First-principles data

At the SevenNet-l3i5 (machine-learned potential) level, Y3ZrO in Pm-3m shows a volume per atom of 22.2 Å^3/atom.

At the PBEsol level, intermetallic TiNb3Co8Al4 in Pm-3m shows a volume per atom of 12.6 Å^3/atom.

At the r2SCAN level, ScIrRh2 in P4/mmm shows a volume per atom of 14.9 Å^3/atom.

At the LDA level, NbIr2 in P6/mmm shows a volume per atom of 15.0 Å^3/atom.

According to SevenNet-l3i5 (machine-learned potential), BaSrLa2N2O2 in R3m (R3m order with 10% unlike pairs) has a volume per atom of 19.6 Å^3/atom.

According to r2SCAN, iron(II) diphosphate in C2/m (+1% uniaxial strain parallel to [010]) has a volume per atom of 11.0 Å^3/atom. As measured, unstrained Fe2P2O7 (P21/c) has a volume of 10.37 Å³/atom (296 K, diffraction).

According to CAM-B3LYP+SOC, Sn2Pb4Se5Te in P3m1 (remark: doubtful: it relaxed to a cell whose proportions differ from the given one's by over 8%) has a volume per atom of 32.8 Å^3/atom.

At the PBEsol level, Mg4Ir8Al3Si in Pm-3m shows a volume per atom of 13.7 Å^3/atom.

At the PBEsol level, the sodium uranium fluoride Na2UF8 in I4/mmm (ε_biax = +3.6% in the (001) plane) shows a volume per atom of 15.7 Å^3/atom.

At the r2SCAN+rVV10 level, GeSi6C3 in R3m (under an applied pressure of 1.5 GPa) (remark: doubtful: the cell's symmetry or starting geometry may have kept it from a lower structure) shows a volume per atom of 13.7 Å^3/atom.

According to r2SCAN, LaIrPdSb2 in P4/nmm (-3% uniaxial strain along [001]) has a volume per atom of 22.3 Å^3/atom.

At the MACE-MPA-0 (machine-learned potential) level, the strontium magnesium iron oxide Sr3MgFe2O9 in P-3m1 (ε_biax = -4.5% in the (0001) plane) shows a volume per atom of 11.4 Å^3/atom.

At the PBEsol level, BaCdTiSe4 in P21/m shows a volume per atom of 27.5 Å^3/atom.

According to r2SCAN, Ti6Ge2Ta in P-62m has a volume per atom of 17.0 Å^3/atom.

At the PET-OMat-S (machine-learned potential) level, GaHg2CuSe3S in Cm shows a volume per atom of 25.5 Å^3/atom.

At the rVV10 level, the nickel tantalum chloride NiTa2Cl12 in P-1 (-1.2% uniaxial strain parallel to [100]) shows a volume per atom of 23.6 Å^3/atom.

According to PBEsol, MoWCo4Ni2 in Cmmm (-2.4% biaxial strain in the (010) plane) has a volume per atom of 11.0 Å^3/atom.

According to AM05, LaVS4 in I41/a has a volume per atom of 23.2 Å^3/atom.

At the SevenNet-0 (machine-learned potential) level, HfTa3Nb3C7 in R3m (at 7.5 GPa) shows a volume per atom of 11.2 Å^3/atom.

At the r2SCAN level, Ba2Ge2AsP3 in C2 (-1.6% uniaxial strain along [001]) shows a volume per atom of 26.5 Å^3/atom.

At the SevenNet-l3i5 (machine-learned potential) level, Cd4Rb3CsO2Se4 in P1 shows a volume per atom of 29.4 Å^3/atom.

At the HSE06 level, CdAu2SiSe3Te in Cm shows a volume per atom of 26.6 Å^3/atom.

According to HSE06, intermetallic Fe3CoNi8 in Cmmm (ε_biax = +0.5% in the (001) plane) has a volume per atom of 11.3 Å^3/atom.

According to B1WC, LiSb3O4Cl2 in Amm2 has a volume per atom of 15.8 Å^3/atom.

According to optB88-vdW, chalcopyrite copper indium ditelluride has a volume per atom of 31.9 Å^3/atom. In the lab, it shows a volume of 29.33 Å³/atom (diffraction).

According to PBEsol, alpha-PbO2-type germanium oxide in Pbcn (ε_biax = -2% in the (010) plane) has a volume per atom of 9.0 Å^3/atom. When unstrained GeO2 (P42/mnm) is measured, the volume is 9.23 Å³/atom (diffraction).

At the HISS level, K2TaAlO6 in Fm-3m (-3% uniaxial strain along [001]) shows a volume per atom of 11.6 Å^3/atom.

At the PBEsol level, Mn5Si3 in P63/mcm (+0.5% biaxial strain in the (0001) plane) shows a volume per atom of 11.0 Å^3/atom. When unstrained Mn5Si3 (P63/mcm) is measured, the volume is 12.38 Å³/atom (diffraction).

According to MACE-MPA-0 (machine-learned potential), Ti2PdAuGa4 in Amm2 (remark: doubtful: it relaxed to a cell whose proportions differ from the given one's by over 8%) has a volume per atom of 16.3 Å^3/atom.

According to r2SCAN, titanium in Fm-3m has a volume per atom of 17.3 Å^3/atom. Experiment gives Ti (P63/mmc) a volume of 17.64 Å³/atom (diffraction).

At the HISS level, intermetallic Ti6CrNi5 in Cmmm shows a volume per atom of 13.3 Å^3/atom.

According to PBEsol, magnesium antimonate in P-31m has a volume per atom of 11.8 Å^3/atom. When MgSb2O6 (P42/mnm) is measured, the volume is 10.97 Å³/atom (diffraction).